Simulation summary

| Compound | Space group | Case | experiment | Functional | Remark | Result |
|---|---|---|---|---|---|---|
| Zr3Ta3Sn4 | Amm2 | - | - | GGA-PBE | - | formation energy -0.12 eV per atom |
| Sb2Te3 | R-3m | +4.5% uniaxial strain along [11-20] | unstrained Sb2Te3 (R-3m): volume 31.97 Å³/atom (302 K, diffraction) | PBE+D3 | - | volume 33.4 Å³ per atom |
| Sc2LuAlO6 | P-6m2 | +3% uniaxial strain along [0001] | - | GGA-PBEsol | - | lattice constant a 3.399 Å; lattice constant c 12.09 Å; density 5.327 g/cm³; mean distance to the nearest neighbour 2.017 Å; shortest distance from Al to its first shell of neighbours 1.841 Å; longest distance from Al to its first shell of neighbours 1.962 Å |
| MnSb2Se2Te2 | - | sheet | - | LDA | doubtful: the gap is so narrow that the bands may be inverted | hole mass (harmonic mean over directions) 0.382 m_e |
| WMoSe3Te | P3m1 | -2.25% uniaxial strain along [1-100] | - | PBE+D3(BJ) | - | lowest optical phonon at the zone centre (negative if imaginary) 29.41 cm⁻¹ |
| Ga2TeSe | R3m | -2.25% biaxial strain in the (0001) plane | - | MACE-MPA-0+D3(BJ) (machine-learned potential) | without LO-TO splitting | highest zone-center phonon frequency 274 cm⁻¹ |
| NbWS4 | - | sheet, -1.5% biaxial strain in its plane | - | GGA-PBE | - | lowest optical phonon at the zone centre (negative if imaginary) 131.5 cm⁻¹ |
| ordered BiTe0.5Se0.5 | P3m1 | -1.5% uniaxial strain along [1-100] | - | PBE0@PBE | doubtful: the step to a band edge, which was taken from another method's bands, may not hold here | computed smallest direct gap 0.872 eV |
| GaAl2As2Sb | P3m1 | on the lattice of GaAl2P2Sb | - | HSE03 | - | computed band gap 0.95 eV |
| W3MoS7Te | - | sheet, -2.4% biaxial strain in its plane | - | HSE06@PBE | - | computed smallest direct gap 2.269 eV |
| Ni3Si | Pm-3m | - | Young's modulus 139.3 GPa | SevenNet-l3i5 (machine-learned potential) | - | shear modulus (Hill average) 79.14 GPa; Young's modulus (Hill average) 210.9 GPa; elastic constant C11 279.9 GPa; elastic constant C12 174.2 GPa; elastic constant C44 103.8 GPa; Poisson's ratio (Hill average) 0.332 |
| luzonite AlGa3As4 | P-43m | - | - | GGA-PBE | - | formation energy -0.38 eV per atom |
| GeSi2O6 | C222 | +3% uniaxial strain along [001], other dimensions held | - | LDA | - | energy relative to the unstrained cell 6.381 meV/atom; uniaxial stress, positive in tension 5.100 GPa |
| rutile SnO2 | P4_2/mnm | - | - | LDA+U | - | hole mass (harmonic mean over directions) 1.491 m_e |
| AgAlPt3O8 | R3m | - | - | GGA-PBEsol | - | volume 11.7 Å³ per atom |
| ordered Cd0.8Hg0.2Se | I-4 | - | - | Stillinger-Weber (force field) | - | lowest optical phonon at the zone centre (negative if imaginary) 82.18 cm⁻¹ |